DFT results

the learned potential PET-OMATPES, at its own relaxed structure and not DFT's predicts that orthorhombic Mn3Sr4O9 in Imm2 has a volume in a learned potential, at its own relaxed structure of 13.17 Å³ per atom, a formation energy in a learned potential, at its own relaxed structures of -2.649 eV per atom and an energy above rivals in a learned potential, at its own relaxed structures of 43 meV per atom.
r2SCAN+rVV10 gives BaMn2Ge2 in I4/mmm a density of 6.04 g/cm³, an energy above competing phases of -70 meV/atom, a cohesive energy of 3.96 eV/atom and a states at Fermi level of 0.19 per eV per atom.
RPBE predicts that monoclinic Zr3Hf2N6 in C2/m (compare: mixture) has a band gap in RPBE of 0.00 eV.
HSE06 hybrid DFT predicts that Sr5CaPb3 in Imm2 has a theoretical least direct gap of 0.81 eV.
Experiment gives SrIBr (Pnma) an optical gap of 5.7 eV (78 K). r2SCAN+rVV10 predicts that orthorhombic strontium bromide iodide in Pnma has a theoretical least direct gap of 4.02 eV.
HSE06 hybrid DFT predicts that orthorhombic AuPd2CsSe4 in Cmmm has a theoretical band gap of 1.11 eV.
r2SCAN+rVV10 predicts that orthorhombic KOH·5H2O in Cmm2 has a formation energy of -1.14 eV/atom.
HSE06 hybrid DFT predicts that monoclinic BiB2AsO6 in P21 has a formation energy of -1.84 eV/atom.
r2SCAN meta-GGA predicts that orthorhombic CrSeCl in Pmmn has a formation energy of -1.14 eV/atom.
r2SCAN meta-GGA gives tetragonal InPdCo2Se4 in P-42m a density of 5.87 g/cm³, a cohesive energy of 3.60 eV/atom and a states at Fermi level of 0.501 per eV per atom.
DFT (PBE) predicts that tetragonal Mn2K2O3 in P42/nnm has a net magnetic moment of 0.00 μB/atom.
r2SCAN meta-GGA gives trigonal Gd2ONF in P-3m1 a largest atomic moment of 6.89 μB, a magnetisation of 0.00 T and a lead of parallel spins over the best other order of -3.7 meV per magnetic atom.
DFT (PBE) gives hexagonal Al3Pd2Np in P6/mmm a formation energy of -0.56 eV/atom.
r2SCAN+rVV10 predicts that hexagonal potassium hexachloroniobate(V) in P-6c2 has a formation energy of -1.75 eV/atom.
r2SCAN+rVV10 predicts that monoclinic Ge9As2Te9 in Cm has a volume of 26.6 Å³/atom.
DFT (PBE) predicts that cubic MoNaRb2F6 in Fm-3m has a formation energy of -2.64 eV/atom.
DFT (PBE) gives A15 Mo3Al in Pm-3n a bulk modulus of 223 GPa.
r2SCAN meta-GGA gives rhombohedral Sn2CdAg2Pd5 in R-3m a formation energy of -0.36 eV/atom.
r2SCAN meta-GGA predicts that trigonal W4VC4N in P3m1 has a volume of 10.1 Å³/atom.
r2SCAN+rVV10 gives rhombohedral Tc2CuLaO6 in R32 a formation energy of -1.99 eV/atom.
HSE06 hybrid DFT predicts that triclinic Ta2Hf3Zn2O13 in P1 has a theoretical least direct gap of 5.12 eV, a density of 9.39 g/cm³ and an energy above competing phases of 82 meV/atom.
r2SCAN+rVV10 predicts that monoclinic lanthanum ditelluride in P21/c has a net magnetic moment of 0.00 μB/atom.
r2SCAN+U predicts that CdNi2F6 in P42/mnm has a net magnetic moment of 0.00 μB/atom.
DFT (PBE) predicts that monoclinic Zn3Cu5Gd4 in Pm has a bulk modulus of 71 GPa.
DFT (PBE) gives CeTlPb in P63/mmc a theoretical band gap of 0.00 eV.
r2SCAN+U+rVV10 predicts that orthorhombic NiY2BaO5 in Immm has a formation energy of -3.14 eV/atom.
r2SCAN meta-GGA gives V2Ni3Si in R-3m a volume of 11.8 Å³/atom.
r2SCAN meta-GGA predicts that monoclinic AlBeRh2 in P21 has a formation energy of -0.67 eV/atom.
r2SCAN meta-GGA predicts that tetragonal MgY2Si2 in P4/mbm has a shear modulus of 64 GPa and a Young's modulus of 153 GPa.
In the lab, LaOF (R-3m) shows a formation enthalpy of -4.184 eV/atom (powder, 298 K, oxide melt drop solution calorimetry). HSE06 hybrid DFT gives tetragonal lanthanum oxyfluoride in P42/mmc a formation energy of -3.89 eV/atom.
As measured, SiO2 (amorphous, fused quartz fiber) has a density of 2.2 g/cm³. As measured, SiO2 (α-quartz, P3121) has a cohesive energy of 1857 kJ/mol, or 6.416 eV per atom (298 K, atomisation enthalpy at 25 °C). r2SCAN meta-GGA predicts that tetragonal silica in I-4m2 has a density of 1.59 g/cm³, an energy above competing phases of 45 meV/atom and a cohesive energy of 6.43 eV/atom.
r2SCAN meta-GGA gives tetragonal titanium monotelluride in P4/nmm a net magnetic moment of 0.00 μB/atom.